formula	symmetry	system	functional	remark	result	experiment
Ge2Si4C	Cm	-3% biaxial strain parallel to (010)	GFN1-xTB (tight binding)	-	density of electronic states g(E) within roughly 0.4 eV on either side of the Fermi level 0.109 states/eV per atom	-
La2FeAlO6	R-3	-	LDA+U	not the ground state	largest local magnetic moment (spin contribution) 4.315 Bohr magnetons	-
Ge5HfN8	I-4	-	DFT (LDA)	doubtful	heat of formation -0.53 eV atom⁻¹	-
perovskite KNiF3	-	-	DFT-PBEsol	-	theoretical energy band gap 1.24 eV	band gap 6.2 eV (cubic perovskite, approximate value)
Sc2HfNbAg4	Pmm2	-	DFT-PBEsol	-	density 8.998 g/cc; average distance from each atom to its closest neighbor 2.877 Å; lattice parameter along the a axis 2.993 Å; unit-cell parameter b 4.791 Å; c 10.20 Å; mean Hf-site bond distance (CN = 12) 2.986 Å	-
AlBNP	P-6m2	[1-100], [11-20] shear strain component = +3%	PBE+D3(BJ)	without LO-TO splitting	highest Γ-point phonon frequency 1027 cm⁻¹	-
SnGe5Si2	P3m1	-1.5% uniaxial strain along [0001]	RPBE	-	density of electronic states g(E) within roughly 0.2 eV on either side of the Fermi level 0.064 states/eV per atom	-
SnGe2Te3	Cm	-	DFT-PBE	-	electron band mass 0.38 m0	-
Pt4GeSi3	Pm	-2.4% biaxial strain in the (100) plane	PET-OMat-S (machine-learned potential)	-	V/N 15.4 Å³ per atom	-
wurtzite CdS	P63mc	+2% biaxial strain parallel to (0001)	DFT-PBEsol	-	V/N 25.3 Å³ per atom	unstrained CdS (P63mc): volume 25.12 Å³/atom (diffraction)
WSSe	P-6m2	-	GFN1-xTB (tight binding)	-	V/N 17.8 Å³ per atom	-
ordered Mg0.8Zn0.2Se	I4/m	-	DFT-PBE	-	K0 63 GPa	-